Simulation summary

## Sr2NiMoO6 [I4/m], +1% uniaxial strain along [100]
DFT (r2SCAN) results
cell length c: 7.895 Å
calculated density: 5.794 g/cm^3
mean nearest-neighbour distance: 2.070 Å
min. Sr–1NN distance: 2.621 Å
longest Sr–neighbour distance in the first coordination sphere: 2.964 Å
observed: unstrained Sr2NiMoO6 (I4/m): a = 5.547, c = 7.897 Å (295 K, neutron powder diffraction)

## VHfSi₂ [Pmmm]
DFT (LDA) results
remark: without LO-TO splitting
maximum zone-center phonon frequency (no LO-TO splitting): 390 1/cm

## gamma''-FeN, +2.4% (001) biaxial strain
DFT (PBE) results
lowest zone-center optical phonon frequency (negative if imaginary): 607.3 1/cm

## GaAlNAs [Pmm2], +2.25% (001) biaxial strain
DFT (PBE) results
electronic density of states near the Fermi level (within about 0.2 eV): 0.126 states/eV per atom
E_strain: 5.872 meV per atom
mean biaxial stress (tension positive): 2.645 GPa

## LiCaSb [P4/nmm], +1% (001) biaxial strain
hybrid DFT (HSE06) results
computed minimum vertical band gap: 1.527 eV

## La₂ZnTiO₆ [R-3]
DFT (r2SCAN) results
remark: doubtful
electron effective mass: 2.20 m0

## ThGeO4 [I41/a], +1.5% biaxial strain in the (001) plane
r2SCAN+D3(BJ) results
static dielectric constant κ: 18.9

## α-Sr₂CrO₄
PET-OMat-S (machine-learned potential) results
V/N: 13.5 Å^3/atom
observed: Sr2CrO4 (Pna21): volume 14.80 Å³/atom (diffraction)

## Sc₂In₃AlN₆ [Pm], +2% [100] uniaxial strain
DFT (PBEsol) results
electron effective mass: 0.31 m0

## BaSrZr₂O₆ [Imm2], external pressure of 20 GPa
DFT (PBEsol) results
computed minimum vertical band gap: 3.716 eV

## Co₄AgCu₃ [I4/mmm], +0.8% [001] uniaxial strain
optB86b-vdW results
electronic density of states near the Fermi level (within about 0.2 eV): 1.055 states/eV per atom
spin polarisation near the Fermi level: -71.72 %
largest atomic spin magnetic moment: 1.704 Bohr magnetons

## Ge₂Au₂Te₅ [P-3m1], ordered P-3m1 structure with 0% unlike-atom pairs
vdW-DF2 results
remark: doubtful: it includes the strain energy of another functional's geometry
ΔEf: 0.07 eV atom⁻¹

## GeSSe [P2/m]
DFT (LDA) results
V/N: 20.2 Å^3/atom

## C15 HfW₂ [Fd-3m]
DFT (LDA) results
electronic density of states near the Fermi level (within about 0.2 eV): 0.436 states/eV per atom

## LiCdPtSn [F-43m]
DFT (r2SCAN) results
B0: 96 GPa

## ordered Ge₀.₁₂₅Si₀.₈₇₅ [Amm2], external pressure of 6 GPa
PET-OMAD-S (machine-learned potential) results
V/N: 19.1 Å^3/atom

## ordered Hf₀.₅Zr₀.₅O₂ [Cmmm]
DFT (r2SCAN) results
lowest zone-center optical phonon frequency (negative if imaginary): 113.8 1/cm

## wurtzite ZnSe [P63mc]
DFT (LDA) results
V/N: 21.7 Å^3/atom
observed: volume 22.39 Å³/atom (diffraction)

## beta-NaS [P63/mmc], at 4 GPa
optB88-vdW results
electron effective mass: 0.50 m0

## double perovskite Sr₂NiTeO₆ [C2/m]
DFT (PBEsol) results
V/N: 12.2 Å^3/atom
observed: volume 12.33 Å³/atom (diffraction)

## TiCrSb [P-62m]
DFT (PBE) results
calculated density: 6.936 g/cm^3
mean nearest-neighbour distance: 2.683 Å
lattice constant a: 6.793 Å
cell length c: 3.983 Å
average Sb-site bond length (first coordination sphere): 2.727 Å

## ZnNiFe4O8 [R3m]
hybrid DFT (HSE06) results
largest atomic spin magnetic moment: 4.232 Bohr magnetons

## ZnTa₂O₆ [C2/m]
MS2 results
V/N: 12.2 Å^3/atom
observed: ZnTa2O6 (Pbcn): volume 11.32 Å³/atom (diffraction)

## Cd₃HgZn₂S₆ [Cm]
DFT (PBE) results
orientationally averaged effective hole mass (harmonic average): 0.323 m0

## HfMo₂N₃ [C2/m]
PET-OMat-S (machine-learned potential) results
remark: without LO-TO splitting
maximum zone-center phonon frequency (no LO-TO splitting): 571 1/cm

## spinel ZnCr₂S₄ [Fd-3m], -1% [001] uniaxial strain
DFT (PBE) results
lowest zone-center optical phonon frequency (negative if imaginary): 122.2 1/cm

## CoTi [Pm-3m], on the lattice of CoFe
DFT (PBEsol) results
magnetization M: 0.00 Bohr magnetons per atom

## zinc-blende NbN [F-43m]
PW91 results
electronic density of states near the Fermi level (within about 0.2 eV): 0.692 states/eV per atom
average electron speed at the Fermi level: 3.735 10⁵ m/s

## TiGeSi [P2], external pressure of 12 GPa
DFT (PBEsol) results
electronic density of states near the Fermi level (within about 0.4 eV): 0.347 states/eV per atom

## Co₂OS [P-6m2]
DFT (PBEsol) results
lattice constant a: 3.034 Å
cell length c: 5.020 Å
calculated density: 6.885 g/cm^3
mean nearest-neighbour distance: 2.152 Å
min. S–1NN distance: 2.150 Å
longest S–neighbour distance in the first coordination sphere: 2.150 Å

## MgSn₄S₃Se₂ [Cm]
DFT (PBE) results
average Sn-site bond length (first coordination sphere): 2.973 Å

## NiAs-type RhBi, at the lattice parameters of NiBi
DFT (LDA) results
electronic density of states near the Fermi level (within about 0.2 eV): 0.513 states/eV per atom
average electron speed at the Fermi level: 7.289 10⁵ m/s